First-principles data

Co1 Ir1 Ti4 [P4/mmm, #123] / SevenNet-0 (machine-learned potential) / formation energy: -0.54 eV atom⁻¹
SrGaTaO5 [C2/c], +0.75% uniaxial strain along [010] / r2SCAN / effective mass of electrons: 0.71 m₀
Ir4 Mg3 Si1 [I4/mmm, #139], lattice fixed to that of Ir4Zn3Si / PET-MAD-S 1.6 (machine-learned potential) / B0: 221 GPa
Ba1 Fe1 P2 Pd1 [F222, #22], lattice fixed to that of BaFeNiP2 / HSE06 / density of states within about 0.4 eV of the Fermi energy: 0.447 states/eV per atom
Cd1 Pb6 Te7 [I4/mmm, #139] / PBEsol / formation energy: -0.35 eV atom⁻¹
α-AgGaO2 [R-3m], +1.6% uniaxial strain along [0001] / r2SCAN / average volume per atom: 12.1 Å3/atom [experiment: unstrained AgGaO2 (Pna21): volume = 13.59 Å³/atom (293 K, diffraction)]
Ge1 Sn1 Ta1 Zr1 [P3m1, #156] / r2SCAN / average volume per atom: 21.1 Å3/atom
Mn2 Ni4 Pd1 Pt1 [Pmm2, #25] / LDA (remark: doubtful: it includes the strain energy of another functional's geometry) / formation energy: -0.02 eV atom⁻¹
Au1 Pd1 Ti1 [I4mm, #107], uniaxial strain ∥ [110]: -1% / SOGGA / density of states within about 0.2 eV of the Fermi energy: 0.500 states/eV per atom / average Fermi velocity: 3.720 10⁵ m/s / strain energy: 1.496 meV atom⁻¹ / uniaxial tensile stress (negative in compression): -2.858 GPa
Te1 Ti2 [P6_3/mmc, #194] / PET-MAD-S 1.6 (machine-learned potential) / average volume per atom: 20.1 Å3/atom
Mo3 S1 Se5 [Cm, #8], (001) in-plane biaxial strain of +1.5% / MACE-MPA-0+D3(BJ) (machine-learned potential) / average volume per atom: 20.3 Å3/atom
Na2 P1 Rb1 [Pmmn, #59] / PET-OMat-S (machine-learned potential) / lowest zone-center optical phonon frequency (negative if imaginary): 45.87 cm⁻¹